{"compound": "Ag₈Sc(110) surface", "space_group": "#139", "system": "6.1 Å thick layer", "method": "r2SCAN+SOC", "density of states N(E) averaged over approximately E_F ± 0.2 eV [states/eV per atom]": 0.427}
{"compound": "PdZr₂H₂(100) surface", "space_group": "#139", "system": "7.9 Å thick layer", "method": "HSE12s+SOC", "density of states N(E) averaged over approximately E_F ± 0.2 eV [states/eV per atom]": 0.660}
{"compound": "CuScSe₂", "space_group": "#10", "system": "Te on the Se site (next to 2 Cu and 3 Sc), 1 in every 16 substituted", "method": "r²SCAN", "remark": "doubtful: it includes the strain energy of another functional's geometry", "energy of substitution [eV]": 0.9}
{"compound": "Ca₃Sr₂Ba(110) surface", "space_group": "#123", "system": "9.7 Å thick layer", "method": "GGA-PBEsol", "computed VBM–CBM gap [eV]": 0.0}
{"compound": "HfZnLaAs₃", "space_group": "#11", "system": "neutral vacancy on the As sublattice (next to 2 Hf, 3 La and 1 Zn), 24-atom simulation cell", "method": "r²SCAN", "density of states N(E) averaged over approximately E_F ± 0.4 eV [states/eV per atom]": 0.169}
{"compound": "Nb3Mn5Co3Al", "space_group": "P3m1", "system": "neutral Mn vacancy (next to 3 Co, 3 Mn and 6 Nb), 36-atom cell", "method": "r²SCAN", "remark": "doubtful", "average outward displacement of the defect's nearest neighbors [Å]": -0.042, "greatest distance moved by any host atom [Å]": 0.112}
{"compound": "LaSb", "system": "(110)-oriented film, thickness ~15 Å, Gd replacing the outermost La atoms", "method": "GGA-PBEsol", "computed VBM–CBM gap [eV]": 0.0}
{"compound": "Zr3CoAl3Sn2", "space_group": "P-62m", "system": "(10-10) surface, 18.1 Å film", "method": "GGA-PBEsol", "magnetic moment [Bohr magnetons per atom]": 0.0}
{"compound": "GaIn₃Cu₄O₈", "space_group": "#10", "system": "S on the O site (site 3 of 4), 1 in every 16 substituted", "method": "GGA-PBEsol", "energy of substitution [eV]": 2.4}
{"compound": "Pb₂OF₂(100) surface", "space_group": "#137", "system": "16.3 Å thick layer", "method": "SCAN+rVV10", "IP [eV]": 6.7}
{"compound": "Sn₃Pb₃S₄Se₂", "space_group": "#2", "system": "Au on the Sn site (next to 3 S and 3 Se), 1 in every 9 substituted", "method": "HSE", "remark": "doubtful: it includes the strain energy of another functional's geometry", "energy of substitution [eV]": 1.1}
{"compound": "Ir₂HfSc(110) surface", "space_group": "#123", "system": "8.8 Å thick layer", "method": "PET-MAD-S 1.6 (machine-learned potential)", "surface energy σ [J/m2]": 2.0}
{"compound": "ScFrSe₂(11-20) surface", "space_group": "#194", "system": "10.0 Å thick layer", "method": "r²SCAN", "IP [eV]": 4.0}
{"compound": "ZnHgSSe(110) surface", "space_group": "#17", "system": "12.2 Å thick layer", "method": "PET-MAD-S 1.6 (machine-learned potential)", "surface energy σ [J/m2]": 0.3}
{"compound": "AgCNS", "space_group": "#58", "system": "Se on the S site, 1 in every 16 substituted", "method": "HSE", "computed widest DOS gap near the Fermi level E_F [eV]": 3.381, "computed electronic gap between occupied and empty levels [eV]": 3.381, "lab value": "AgCNS (C2/c): band gap = 3.4 eV (powder, nanostructure, diffuse reflectance)"}
{"compound": "Ag3Bi3ZrS8", "space_group": "R-3m", "system": "neutral Ag-on-Bi antisite, 30-atom cell", "method": "HSE", "computed widest DOS gap near the Fermi level E_F [eV]": 1.013, "computed electronic gap between occupied and empty levels [eV]": 0.127}
{"compound": "In₂Ag₄Au₅", "space_group": "#55", "system": "neutral Au-on-In antisite, 44-atom simulation cell", "method": "DFT-LDA", "density of states N(E) averaged over approximately E_F ± 0.4 eV [states/eV per atom]": 0.286}
{"compound": "SnPb₆Se₄Te₃", "space_group": "#8", "system": "neutral vacancy on the Pb sublattice (site 1 of 6), 42-site supercell, all Δμ = 0 relative to the elemental phases", "method": "HSE", "remark": "doubtful: it includes the strain energy of another functional's geometry", "defect formation energy [eV]": 2.1}
{"compound": "HfInCuSe₄", "space_group": "#74", "system": "Zn on the Cu site, 1 in every 4 substituted", "method": "GGA-PBEsol", "energy of substitution [eV]": -0.5}
{"compound": "CuCo₃S₈", "space_group": "#148", "system": "Ni on the Co site, 1 in every 6 substituted", "method": "DFT-LDA", "remark": "doubtful", "net spin magnetic moment per cell [μB]": 0.002}
{"compound": "Ga₄CoCa", "space_group": "#51", "system": "neutral Ga-on-Ca antisite, 24-site supercell, all Δμ = 0 relative to the elemental phases", "method": "PET-OMat-S (machine-learned potential)", "defect formation energy [eV]": 1.8}
{"compound": "Al₂Ga₃P₂Sb₃(11-20) surface", "space_group": "#160", "system": "8.3 Å thick layer", "method": "HSE", "remark": "doubtful: it includes the strain energy of another functional's geometry", "surface energy σ [J/m2]": 0.5}
{"compound": "AcAt₃(0001) surface", "space_group": "#176", "system": "9.8 Å thick layer", "method": "GGA-PBEsol", "surface energy σ [J/m2]": 0.3}
{"compound": "TmPd2In", "space_group": "Fm-3m", "system": "neutral Pd vacancy, 32-atom cell", "method": "GGA-PBEsol", "average outward displacement of the defect's nearest neighbors [Å]": -0.033, "greatest distance moved by any host atom [Å]": 0.116}